First-principles data

Compound	Symmetry	Case	Theory	Remark	Bulk modulus K [GPa]	experimental value
CoPtNi<sub>2</sub>	Pmm2	-	SevenNet-0 (machine-learned potential)	-	226	-
CoZnAl	F-43m	-	DFT-PBEsol	-	121	-
TiWCu2	P4mm	-	SevenNet-0 (machine-learned potential)	doubtful: it relaxed to a cell whose proportions differ from the given one's by over 8%	193	-
Ni	-	-	DFT-PBE	-	195	bulk modulus = 190 GPa (adiabatic)
TaMoC<sub>2</sub>	P4/mmm	-	PET-OMat-S (machine-learned potential)	-	323	-
NaNiVO<sub>4</sub>	Cmcm	-	PET-OMat-S (machine-learned potential)	-	91	-
YAlO<sub>3</sub>	R-3c	-	DFT-r2SCAN	doubtful: the cell is unstable against strain in DFT	212	YAlO3 (Pnma): bulk modulus = 192 GPa
ordered BaTi<sub>0.5</sub>Zr<sub>0.5</sub>O<sub>3</sub>	Fm-3m	-	MACE-MPA-0+D3(BJ) (machine-learned potential)	-	160	-
KBr	Fm-3m	with the lattice vectors of KI	PBE+D3(BJ)	-	9	unstrained KBr (NaCl structure, Fm-3m): bulk modulus = 14.8 GPa (298 K, adiabatic)
Sn<sub>5</sub>C<sub>3</sub>	P-43m	-	PET-OMat-S (machine-learned potential)	-	78	-
NaAsS<sub>2</sub>	R-3m	under an applied pressure of 4.5 GPa	PBE+D3	-	71	-
ScInO<sub>3</sub>	R-3	-	DFT-PBEsol	-	139	-
Pb<sub>3</sub>S<sub>2</sub>Se	I4/mmm	-	DFT-PBE	-	50	-
AgGeAs	P42/mmc	-	DFT-PBEsol	-	68	-
YScGaN3	P3m1	-	DFT-PBEsol	-	196	-
ordered Mg<sub>0.2</sub>Cd<sub>0.8</sub>Te	I-4m2	-	PET-OMat-S (machine-learned potential)	-	34	-
Ba<sub>2</sub>BiNbO<sub>6</sub>	Fm-3m	-	MACE-MPA-0 (machine-learned potential)	-	131	-
MgZnGa4O8	F-43m	-	MACE-MPA-0 (machine-learned potential)	-	164	-
In2AlSb3	P-3m1	-	DFT-PBEsol	-	59	-
Gd<sub>2</sub>Ru<sub>3</sub>Fe<sub>3</sub>Si<sub>4</sub>	P2/m	-	PET-OMat-S (machine-learned potential)	-	148	-
MgZr<sub>3</sub>	Pm-3m	-	CHGNet 0.3.0 (machine-learned potential)	-	76	-
Ti<sub>4</sub>GeCSn<sub>2</sub>	Pm	-	PET-OMat-S (machine-learned potential)	-	8	-
VSiC<sub>2</sub>	Pm	-	PET-OMat-S (machine-learned potential)	-	192	-
Mn<sub>3</sub>S<sub>2</sub>Se	I-4m2	-	PET-OMat-S (machine-learned potential)	not the ground state	51	-
2H-MoSe<sub>2</sub>	P6<sub>3</sub>/mmc	under an applied pressure of 1 GPa	rev-vdW-DF2	-	58	MoSe2 (P63/mmc) at ambient pressure: bulk modulus = 45.7 GPa
CsCl-type RuAl	-	-	DFT-r2SCAN	-	222	bulk modulus = 208 GPa
ordered GaAs<sub>0.75</sub>P<sub>0.25</sub>	P-43m	-	GFN1-xTB (tight binding)	-	61	-
RbCu<sub>4</sub>Te<sub>3</sub>	P4/mmm	-	PET-MAD-S 1.6 (machine-learned potential)	-	38	-
NbAs	I4<sub>1</sub>md	-	DFT-r2SCAN	-	172	bulk modulus = 180 GPa (tetragonal, high-pressure XRD)
SbBiSe<sub>2</sub>Te	R3m	-	PBE+D3(BJ)	-	40	SbBiSe2Te (alloy, R-3m): bulk modulus = 46.5 GPa (high-pressure X-ray diffraction)
Ta<sub>4</sub>C<sub>5</sub>	I4/m	-	SevenNet-l3i5 (machine-learned potential)	-	266	-
wurtzite CdS	P63mc	-	DFT-PBEsol	-	62	bulk modulus = 62 GPa